Simulation summary

- moganite (silica), +3% shear strain between [010] and [001]: PBEsol theoretical smallest direct gap 5.874 eV; vs measured: unstrained SiO2 (P42/mnm): optical gap 8.75 eV (single crystal, 290 K, optical absorption threshold)
- tetragonal Ta₂CrAg (P4/mmm, no. 123): WC density of states within about 0.2 eV of the Fermi level 0.887 states/eV per atom, mean Fermi velocity 2.832 10⁵ m/s
- orthorhombic CIP (Pmmn, no. 59): rev-vdW-DF2 hole mass (harmonic mean over directions) 1.327 m_e
- Cu2HgSnS4 (I-42m), -2% biaxial strain in the (001) plane: PET-OMat-S (machine-learned potential) volume 21.5 Å³ per atom
- orthorhombic In₂GaAlN₄ (Imm2, no. 44), +2% biaxial strain in the (001) plane: r²SCAN electron effective mass 0.15 electron masses
- LiAlTiSe4 (I-4): optB88-vdW formation energy -1.09 eV per atom
- tetragonal TaRhCoCd (I4̄m2, no. 119), on the lattice of TaRhCoZn: BEEF-vdW theoretical band gap 0.00 eV
- hexagonal Y₃Ni₂MnAl₃ (P6̄2m, no. 189): r²SCAN volume 18.8 Å³ per atom
- orthorhombic ytterbium(II) iodide (Pnnm, no. 58): MS2 onset of strong absorption (10 per μm) 4.861 eV, reflectance at 589 nm 12.08 %, refractive index at 589 nm 2.065, extinction coefficient at 589 nm 0.000, refractive index at 193 nm 2.281, extinction coefficient at 193 nm 1.615
- cubic hafnium oxide (Pa3̄, no. 205), on the lattice of PtO2: M06-SX electron effective mass 0.55 electron masses
- orthorhombic YHfNO₂ (I2₁2₁2₁, no. 24): AM05 hole mass (harmonic mean over directions) 0.992 m_e
- rhombohedral Hf₄Mn₂Fe₃Co₃ (R3̄m, no. 166): r²SCAN (remark: doubtful: it includes the strain energy of another functional's geometry) formation energy -0.24 eV per atom